With revTPSS, we obtain for zinc-blende HgSe (F-43m) (remark: without LO-TO splitting) a top optical phonon of 111 cm-1. Experimentally, HgSe (F-43m) has a highest zone-centre phonon of 132 cm⁻¹ (far-infrared reflectivity).